Calculated properties

Calculations on ZrHf4N4 (I4/m) with PBEsol yield a volume of 12.8 Å³/atom. Calculations on AgNaF6 (R-3) (uniaxial strain ε = -1% along [1-100]) with LDA yield a volume of 12.3 Å³/atom. Calculations on diamond-cubic germanium (Fd-3m) (pressure: 1 GPa) with r2SCAN+D3(BJ) yield a volume of 22.3 Å³/atom. In the lab, Ge (Fd-3m) at ambient pressure shows a volume of 22.63 Å³/atom (diffraction). Calculations on aluminium monoselenide (R-3m) with LDA yield a volume of 24.1 Å³/atom. Calculations on Na7LiTe4 (P-43m) with r2SCAN yield a volume of 31.1 Å³/atom. With r2SCAN, we obtain for stannite SnCdCu2Te4 (uniaxial strain ε = +2.25% along [100]) a volume of 30.4 Å³/atom. With PET-OMAD-S (machine-learned potential), we obtain for TiTaNb2 (F-43m) a volume of 17.2 Å³/atom. With r2SCAN, we obtain for Cd2Be2SeTe3 (Amm2) a volume of 27.0 Å³/atom.